First-principles data

cadmium telluromolybdate in P-42_1m, No. 113 by r²SCAN -> formation energy -1.7 eV/atom
NiPb6 in I4/mmm, no spin by r²SCAN -> formation energy 0.1 eV/atom
Fe1 P1 Ti4 in I422, No. 97 by r²SCAN -> formation energy -0.6 eV/atom
Ca5Sn3 in P63/mcm by r²SCAN+rVV10 -> formation energy -0.7 eV/atom
H1 O1 V1 in P4/mmm, No. 123 by r²SCAN -> formation energy -1.1 eV/atom
Cl1 P2 Sc1 Sr2 in P-3m1, No. 164, spin-restricted by r²SCAN -> formation energy -1.8 eV/atom
plumbous bromide in P4_2/mnm, No. 136 by r²SCAN+rVV10 -> formation energy -1.0 eV/atom [observed: PbBr2 (Pnma): formation enthalpy = -277.4 kJ/mol (298 K)]
Pa1 Rb2 Se6 Ta1 in P6_3mc, No. 186 by r²SCAN -> formation energy -1.3 eV/atom
Be1 Rh2 Si1 Sr1 in I4mm, No. 107 by r²SCAN -> formation energy -0.8 eV/atom
Ga1 Pt1 Zr1 in Pnma, No. 62 by GGA-PBE -> formation energy -0.9 eV/atom
Lu1 O6 Sb1 Sr2 in C2/m, No. 12 by r²SCAN -> formation energy -2.9 eV/atom
O6 Sr2 Ti1 V1 in P4/mmm, No. 123 by r²SCAN -> formation energy -3.2 eV/atom
UNiSn in F-43m by GGA-PBE -> formation energy -0.2 eV/atom
Nb3MoCo8Al4 in Pm-3m by r²SCAN -> formation energy -0.4 eV/atom
La5 Pb3 in P6_3/mcm, No. 193 by r²SCAN -> formation energy -0.7 eV/atom [observed: formation enthalpy = -577 kJ/mol (300 K, direct isoperibol calorimetry)]
Co2 Mg1 in Fd-3m, No. 227 by r²SCAN -> formation energy 0.0 eV/atom
Br4 I2 Li1 Nb1 in C2/m, No. 12 by HSEsol -> formation energy -1.0 eV/atom
Ca1 Fe3 N4 in I-42m, No. 121 by r²SCAN -> formation energy -0.3 eV/atom
Lu2 Na1 O6 Ta1 in R3, No. 146 by r²SCAN+rVV10 -> formation energy -3.4 eV/atom
cesium tetrafluoroaurate(III) in Pm-3m, No. 221 by r²SCAN -> formation energy -1.9 eV/atom
lanthanum diiodide in P-3m1, No. 164 by vdW-DF-cx -> formation energy -1.4 eV/atom
Ni5 Te6 Zr3 in P31m, No. 157 by r²SCAN+rVV10 -> formation energy -0.7 eV/atom
Al1 Be5 in F-43m, No. 216 by r²SCAN -> formation energy 0.1 eV/atom
Cs1 F3 Ru1 in P4/mmm, No. 123 by r²SCAN -> formation energy -2.0 eV/atom
Fe1 Ga1 U1 in P-62m, No. 189 by r²SCAN -> formation energy -0.1 eV/atom
K2 Li1 Sb2 Y1 in P-4m2, No. 115 by r²SCAN -> formation energy -0.9 eV/atom
nickel cobalt oxide in Imma, No. 74 by HSE -> formation energy -1.3 eV/atom
Bi2 Ca4 O1 in I4/mmm, No. 139 by HSE -> formation energy -1.6 eV/atom
Ni1 Sb1 Sn2 Sr1 in I4mm, No. 107 by r²SCAN -> formation energy -0.5 eV/atom
Ga4 Lu1 V2 in I4/mmm, No. 139 by r²SCAN -> formation energy -0.5 eV/atom
K2NaGaAs2 in Ibam by r²SCAN -> formation energy -0.6 eV/atom
caesium hexachloroniobate(V) in R-3, No. 148 by GGA-PBE -> formation energy -1.6 eV/atom